compound	symmetry	case	theory	remark	result	expt.
ThCu₂Rb₂Se₄	C2/m, #12	-	r²SCAN+rVV10	-	centre of gravity of the occupied Th 5f states with respect to the top of the valence band -1.90 eV; Se 4p orbital occupancy per atom 4.8; centre of gravity of the occupied Se 4p states with respect to the top of the valence band -3.03 eV	-
C₁₂H₁₈MoN₄O₄	Cc, #9	-	r²SCAN+rVV10 shifted to the HSE06 gap	-	direct-transition absorption onset at α = 1 × 10⁴ cm⁻¹ 4.60 eV; theoretical absorption onset relative to the band gap 0.00 eV; direct-transition absorption onset at α = 10 × 10⁴ cm⁻¹ 4.99 eV; coefficient of direct absorption for 589 nm light 0.00 per μm; maximum theoretical PV efficiency for a 0.5-micrometer-thick absorber (direct absorption only) 0.0 %	-
BaLa5In6	P2/m	-	r2SCAN	metallic, and in good metals electrons carry most of the heat	bulk-to-shear modulus ratio 2.10; vl 3.15 km s⁻¹; shear sound velocity 1.70 km s⁻¹; mean sound speed 1.90 km s⁻¹; Debye temperature 179 K; lower limit of lattice thermal conductivity 0.36 W/m-K	-
Y4RuCd	F-43m	-	r2SCAN	-	perceptual lightness L* 80; CIELAB red-green coordinate a* -4; colour coordinate b* -1; CIE 1976 a,b chroma 4	-
V₃Cu₅KO₁₃	P-1, #2	-	r²SCAN+U	-	total magnetic moment per atom 0.00 μB per atom	-
MnSb₂O₆Se	C2/c, #15	-	r²SCAN+U	-	shear modulus 20.3 GPa; Young's modulus (Y) 51.2 GPa; negative ratio of transverse to axial strain 0.26; crystallographic density Dx 5.20 g cm⁻³; bulk modulus under hydrostatic loading 33.3 GPa; AU 5.6	-
SnCs₂I₆ double perovskite	-	-	r²SCAN+rVV10	-	shear modulus 7.4 GPa; Young's modulus (Y) 18.8 GPa; negative ratio of transverse to axial strain 0.28; crystallographic density Dx 4.86 g cm⁻³; bulk modulus under hydrostatic loading 14.0 GPa; AU 0.87	-
Sn₆InNi₄	I-42m, #121	-	r2SCAN	-	optical reflectivity R at 450 nm 55 %; optical reflectivity R at 550 nm 55 %; optical reflectivity R at 633 nm 57 %; optical reflectivity R at 650 nm 57 %	-
CaLa2Sc	R-3m	-	r2SCAN	-	electric field gradient (EFG) Vzz at calcium nuclei -2.23 ×10²¹ V/m²; (Vxx − Vyy)/Vzz at the Ca site 0.00; Ca quadrupolar coupling constant CQ (absolute value) 2.20 MHz; max. NQR freq. (Ca) 0.471 MHz; electric field gradient (EFG) Vzz at lanthanum nuclei -7.27 ×10²¹ V/m²; (Vxx − Vyy)/Vzz at the La site 0.00	-
V4CrRu	Cmmm	-	r2SCAN	-	Ru quadrupolar coupling constant CQ (absolute value) 12.8 MHz; max. NQR freq. (Ru) 3.38 MHz	-
Rh₂ScSb₂	Pmmn, #59	121Sb Mössbauer spectrum	r2SCAN	-	average Mössbauer isomer shift (IS) referenced to InSb 0.80 mm/s	-
Y2Ni4In3	Cmce	-	r2SCAN	-	real part of the dielectric function at 633 nm -2.8; optical dielectric constant (imaginary part, 633 nm) 15	-
Ga₂Zr	Imma, #74	-	r2SCAN	-	shortest Ga–Ga bond length 2.51 Å; first-neighbor distance r(Zr–Ga) 2.89 Å	-
MgZn4Ge	F-43m	-	r2SCAN	-	interband ε2 at 0.5 eV 116; interband ε2 at 0.75 eV 91; interband ε2 at 1 eV 82; interband ε2 at 1.25 eV 72; interband ε2 at 1.5 eV 55; interband ε2 at 2 eV 28	-
AgFr₅Sb₂	R-3m, #166	-	r²SCAN+rVV10	-	heat of formation -0.48 eV per atom	-
PtCr₃V₄	P4/mmm, #123	-	r2SCAN	-	average volume per atom 13.2 Å3/atom	-
Sn₂Fe₃Ge	P6/mmm, #191	-	r2SCAN	-	magnitude of ms(Fe) with SOC 2.56 μB; total spin magnetic moment with spin-orbit coupling 7.04 μB per formula unit	-
CrVO4-type VPO₄	Cmcm, #63	-	r²SCAN+U	-	mean V spin magnetic moment including the spin polarization it induces 2 μB	-
AgYTeS	R-3m, #166	-	r²SCAN+rVV10	-	electric field gradient (EFG) Vzz at silver nuclei -1.35 ×10²¹ V/m²; (Vxx − Vyy)/Vzz at the Ag site 0.00; electric field gradient (EFG) Vzz at yttrium nuclei 2.35 ×10²¹ V/m²; (Vxx − Vyy)/Vzz at the Y site 0.00; electric field gradient (EFG) Vzz at tellurium nuclei 9.78 ×10²¹ V/m²; (Vxx − Vyy)/Vzz at the Te site 0.00	-
ULiRbCl₆	P-31c, #163	-	r²SCAN+U	-	theoretical band-gap energy 1.91 eV	-
B20 FeGe	-	-	r2SCAN	-	average volume per atom 13.2 Å3/atom	volume = 12.89 Å³/atom (diffraction)
PaI₃Br	C2/m, #12	-	r²SCAN+rVV10 shifted to the HSE06 gap	-	n(0) 1.98; optical permittivity ε_opt 3.93; index of refraction at 589 nm 2.04; zero-frequency electronic birefringence Δn(0) 0.206; birefringence at 589 nm 0.238; Vd 22	-
SnCrRbSe₄	Pm, #6	-	r²SCAN+rVV10 shifted to the HSE06 gap	-	refractive index n for 589 nm light polarised normal to (001) 2.66; RI at 589 nm (along b) 3.11; refractive index along the a axis at 589 nm 3.14	-
LiSm2IrO6	P21/c	-	r2SCAN	-	effective mass of electrons 5.20 m_0	-